How well do first-principles methods describe α-MoSi2 (I4/mmm)?

### C12
| source | value | notes |
|---|---|---|
| r2SCAN+D4 | 119 GPa | calculated |
| r2SCANh | 118 GPa | calculated |
| PBE0 | 121 GPa | calculated |
| DFT-PBE | 112 GPa | calculated |
| DFT (LDA) | 126 GPa | calculated |
| DFT-r2SCAN | 115 GPa | calculated |
| vdW-DF2 | 73.9 GPa | calculated |
| DFT-HSE06 | 123 GPa | calculated |
| HSEsol | 130 GPa | calculated |
| AM05 | 130 GPa | calculated |
| revPBE | 108 GPa | calculated |
| SCAN | 111 GPa | calculated |
| vdW-DF-cx | 119 GPa | calculated |
| DFT-PBEsol | 123 GPa | calculated |
| experiment | 115 GPa | C11b, single crystal, 0 K values |
| experiment | 104.2 GPa | - |

### Lattice constant a
| source | value | notes |
|---|---|---|
| AM05 | 3.182 Å | calculated |
| PBE0 | 3.189 Å | calculated |
| DFT-r2SCAN | 3.204 Å | calculated |
| DFT (LDA) | 3.174 Å | calculated |
| revTPSS | 3.187 Å | calculated |
| vdW-DF2 | 3.289 Å | calculated |
| DFT-PBEsol | 3.192 Å | calculated |
| DFT-PBE | 3.217 Å | calculated |
| LAK | 3.216 Å | calculated |
| DFT-HSE06 | 3.188 Å | calculated |
| BLYP | 3.277 Å | calculated |
| optB88-vdW | 3.234 Å | calculated |
| r2SCAN+rVV10 | 3.196 Å | calculated |
| rVV10 | 3.233 Å | calculated |
| experiment | 3.2 Å | tetragonal |

### Density
| source | value | notes |
|---|---|---|
| DFT-r2SCAN | 6.3 g/cm³ | calculated |
| DFT-PBE | 6.199 g/cm³ | calculated |
| r2SCAN+rVV10 | 6.33 g/cm³ | calculated |
| DFT-PBEsol | 6.338 g/cm³ | calculated |
| DFT (LDA) | 6.436 g/cm³ | calculated |
| experiment | 6.24 g/cm³ | tetragonal, X-ray density |
| experiment | 6.2 g/cm³ | pore-free |
| experiment | 6.28 g/cm³ | tetragonal MoSi2 type |
| experiment | 6.27 g/cm³ | tetragonal, theoretical density |